HSE03 gives Pb₄SSeTe₂ in R3m, #160 a calculated minimum direct energy gap of 0.854 eV and a reciprocal of the direction-averaged inverse hole effective mass of 0.139 m₀.
In the lab, TaB2 (P6/mmm) shows a volume of 8.81 Å³/atom (diffraction). r²SCAN gives TaB₂ (tantalum boride) in I4₁/amd, #141 an atomic volume of 9.1 Å^3/atom.
optB86b-vdW gives InRb₂SbI₆ in R3, #146 (at 1 GPa) a calculated bandgap energy of 0.31 eV.
r²SCAN predicts that Li₄Ta₃NbO₁₂ (lithium tantalum niobium oxide) in Im3̄m, #229 (remark: doubtful) has a me* of 0.43 m₀.
HSE06 gives Al₅As₄Sb in I4̄m2, #119 (+1% uniaxial strain along [001]) a calculated minimum direct energy gap of 1.851 eV.
WC gives CaHgSe₂ (calcium mercury selenide) in R3̄m, #166 a reciprocal of the direction-averaged inverse hole effective mass of 0.375 m₀.
In experiments on Sc2Te3 (Fddd) at ambient pressure, the volume is 29.41 Å³/atom (298 K, diffraction). PET-OMAD-S (machine-learned potential) gives Sc2Te3 in C2/c (at 2 GPa) an atomic volume of 27.3 Å^3/atom.
r²SCAN predicts that Cs₄InF₅ (cesium indium fluoride) in I4, #79 has an E_form of -2.64 eV per atom.